Simulation summary

1. Ta7GeCo4 [Cm], middle pair: r2SCAN meta-GGA (remark: doubtful: the average over energy may be far from the value at the Fermi level itself, and can even change the other way) density of states within about 0.4 eV of the Fermi energy 0.841 states/eV per atom
2. NdTlS2 [R-3m], Bi substituting for Nd, 1 in 7: DFT (PBEsol) (remark: doubtful: the cells may be in different spin or electronic states, so their differences needn't come from the stated change) energy of substitution 3.09 eV
3. PdSbF₆(001) surface [#225], 4.2 Å thick layer: HISS density of states within about 0.2 eV of the Fermi energy 0.379 states/eV per atom
4. Sr₂PtNSb [#123]: r2SCAN+SOC density of states within about 0.4 eV of the Fermi energy 0.278 states/eV per atom
5. Sc-Rh-Pd-Ga compound Sc₄RhPd₂Ga [#166], Al dopant on a Ga site, site fraction 1/4: optPBE-vdW density of states within about 0.4 eV of the Fermi energy 0.657 states/eV per atom
6. AlGa₃PAs₂Sb [#1]: PET-OMat-S (machine-learned potential) compression modulus 60 GPa
7. Rh2O3(II)-type Al₂O₃, Te dopant on an Al site, doped with 12.5% tellurium: r2SCAN meta-GGA total magnetic moment per cell 1 μ_B, maximum site-projected spin moment 0.214 μ_B
8. CrAl [Imma], (110) surface, 8.6 Å film: DFT-LDA (remark: doubtful: it includes the strain energy of another functional's geometry) surface energy γ 2.63 J m-2
9. Zr3Se2 [I4/mmm], C substituting for Se, 10% C: HSE06 hybrid DFT density of states within about 0.4 eV of the Fermi energy 0.345 states/eV per atom
10. W-Mo compound W₃Mo [#123], neutral O at an interstitial site, 32-atom supercell: r2SCAN+D3(BJ)-ATM density of states within about 0.4 eV of the Fermi energy 0.476 states/eV per atom
11. barium indium oxide Ba₂In₂O₅ [#25], Cd dopant on an In site (6-fold site), doped with 12.5% cadmium: HSE06 hybrid DFT computed gap between the highest occupied and lowest unoccupied levels 0.000 eV
12. Sc-Zr-Co compound ScZr₂Co, (100) thin film, thickness ≈ 9 Å, indices referred to the ordered cell, Ir substituted for the outermost Co: DFT-LDA net magnetic moment μ 0.00 μB/atom
13. WTiSi₃C₅ [#156]: LAK (remark: doubtful: the cell's symmetry or starting geometry may have kept it from a lower structure) density of states within about 0.4 eV of the Fermi energy 0.278 states/eV per atom
14. Ni₂Se₃S, neutral Ni on the Se site (site 3 of 3) in a sheet, vs. pure elements, 36 atoms/cell: HSE06 hybrid DFT (remark: doubtful: it includes the strain energy of another functional's geometry) E_f 1.70 eV
15. potassium zirconium oxide KZrO₃ [#12]: TASK electron effective mass m* 1.10 m₀
16. In3Al2AsSb4 [C2], (100) surface, 9.9 Å film: r2SCAN meta-GGA surface energy γ 0.72 J m-2
17. CsCaCO₃F [#189]: r2SCAN meta-GGA a-axis length 9.300 Å, length of lattice vector c 4.558 Å; vs lab value: a = 9.3, c = 4.54 Å
18. SnPb₅SeS₅ [#6]: PET-OMat-S (machine-learned potential) θD from the mean sound velocity 184.7 K
19. Ge3Se4 [C2/m], (010) surface, 9.3 Å film: r2SCAN+SOC (remark: doubtful: it includes the strain energy of another functional's geometry) surface energy γ 0.30 J m-2
20. Zr-In-Pb compound Zr₅InPb₃ [#193], Ge dopant on an In site, site fraction 1/4: r2SCAN+rVV10 (remark: doubtful: it includes the strain energy of another functional's geometry) energy of substitution -1.41 eV
21. cobalt platinum telluride Co₂PtTe₆ [#162], (112̄0) facet, 6.7 Å thick layer: r2SCAN meta-GGA surface energy γ 0.69 J m-2
22. U2Ir2Sn [P4/mbm], (100) surface, 7.6 Å film: BEEF-vdW density of states within about 0.2 eV of the Fermi energy 1.976 states/eV per atom, near-EF spin polarization 64.75 %, maximum site-projected spin moment 2.263 μ_B
23. PuOsB4 [Cmmm], (010) surface, 4.7 Å film: DFT (PBEsol) (remark: not the ground state) mean nearest-neighbor separation 1.992 Å, slab thickness between the outermost nuclei 3.692 Å, shortest interatomic contact 1.756 Å
24. AlB2, (11-20) film, about 8 Å thick, with Zr for the outermost Al: HSE06 hybrid DFT computed band gap 0.00 eV
25. A15 Nb₃Te: MS-B86bl density of states within about 0.4 eV of the Fermi energy 0.519 states/eV per atom
26. zinc telluride ZnTe [#166]: HSE06+D3 computed Eg^dir 1.613 eV, mh* (harmonic average over directions) 0.334 m₀; vs lab value: ZnTe (F-43m): band gap 2.3 eV (bulk); ZnTe (zinc blende, F-43m): hole mass 0.6 m_e (single value)
27. ZrTiSiGe(010) surface [#6], 5.5 Å thick layer: r2SCAN meta-GGA surface energy γ 1.66 J m-2
28. Ti2TaRu3 [Cmmm], (010) surface, 6.5 Å film: DFT (PBEsol) electron work function 4.58 eV
29. sodium scandium indium chloride NaScIn₂Cl₆ [#146], Te dopant on a Cl site (next to 1 Na and 1 Sc), site fraction 1/18: DFT (PBEsol) (remark: doubtful) total magnetic moment per cell 0.111 μ_B, maximum site-projected spin moment 0.033 μ_B
30. MgCu2 [P63/mmc], neutral Cu vacancy (site 1 of 2), 36-atom cell: HSEsol density of states within about 0.4 eV of the Fermi energy 0.301 states/eV per atom
31. Zr-Ir-Co-Zn compound ZrIrCoZn [#216], (110) facet, 10.8 Å thick layer: HSE06 hybrid DFT density of states within about 0.2 eV of the Fermi energy 0.499 states/eV per atom
32. V-Mo compound V₂Mo [#139], (110) facet, 10.6 Å thick layer: HSE06 hybrid DFT electron work function 4.84 eV